Simulation summary

HSE06 gives Tb7RhI12 [R-3] (remark: 4f levels left out) a calculated band-gap energy of 0.7 eV. When MnSe (Fm-3m) is measured, the band gap is 2.5 eV (NaCl type). HSE06 gives alpha-MnSe [Fm-3m] a calculated band-gap energy of 2.3 eV. As measured, Zn3V2O8 (Cmce) has a band gap of 2.96 eV (powder, UV-vis absorption edge with integrating sphere). HSE06 gives α-Zn3V2O8 a calculated band-gap energy of 4.5 eV. an optimally tuned hybrid with spin-orbit coupling gives Sr2HfO4 [P42/ncm] a calculated band-gap energy of 6.3 eV. r²SCAN gives the gadolinium platinum oxide GdPt2O4 [I4_1/a] a calculated band-gap energy of 0.0 eV. HSE06+D3 gives Cd(OH)Cl [P6_3mc] a calculated band-gap energy of 4.1 eV. an optimally tuned hybrid with spin-orbit coupling predicts that the mercury zinc sulfide Hg2ZnS3 [Cmc2_1] has a calculated band-gap energy of 1.5 eV. rev-vdW-DF2 predicts that the lithium strontium germanide LiSr2Ge [R3m] has a calculated band-gap energy of 0.0 eV. DD-r²SCANH with spin-orbit coupling gives LiTa3O8 [C2/c] a calculated band-gap energy of 5.7 eV. HSE06 predicts that CuSbS [Pnma] has a calculated band-gap energy of 0.7 eV. PBE0 predicts that the zirconium tin fluoride ZrSnF6 [P2/c] has a calculated band-gap energy of 5.7 eV. r²SCAN predicts that RuIr2 [Immm] has a calculated band-gap energy of 0.0 eV. an optimally tuned hybrid with spin-orbit coupling predicts that Ba3Sc2O5Br2 [I4/mmm] has a calculated band-gap energy of 5.9 eV. Experiment gives Nb4CoSi (P4/mcc) a band gap of 0 eV (a metal, no gap). r²SCAN gives the niobium cobalt silicide Nb4CoSi [P4/mcc] a calculated band-gap energy of 0.0 eV. Measurements on BiOCl (P4/nmm) find a band gap of 3.29 eV (powder, optical absorption edge). HSE06+D3 predicts that bismoclite (BiOCl) has a calculated band-gap energy of 3.6 eV. HSE06 predicts that the thallium vanadium selenide Tl3VSe4 [I-43m] has a calculated band-gap energy of 2.3 eV. HSE06 gives ZnAl2GeN4 [I-42m] a calculated band-gap energy of 4.3 eV. r²SCAN predicts that the cesium thallium ruthenium fluoride Cs2TlRuF6 [Fm-3m] has a calculated band-gap energy of 0.8 eV. r²SCAN predicts that YCo4B [P6/mmm] has a calculated band-gap energy of 0.0 eV. r²SCAN gives orthorhombic perovskite CaZrS3 a calculated band-gap energy of 1.6 eV. r²SCAN+rVV10 predicts that the lead germanide PbGe3 [P-4m2] has a calculated band-gap energy of 0.0 eV. DD-RSH-CAM with spin-orbit coupling gives Ti3GeO8 [C222] a calculated band-gap energy of 5.1 eV. r²SCAN predicts that the terbium molybdenum boride Tb3MoB7 [Cmcm] (remark: 4f levels left out) has a calculated band-gap energy of 0.0 eV. HSE06 predicts that Tl2Te3O7 [P-1] has a calculated band-gap energy of 3.9 eV.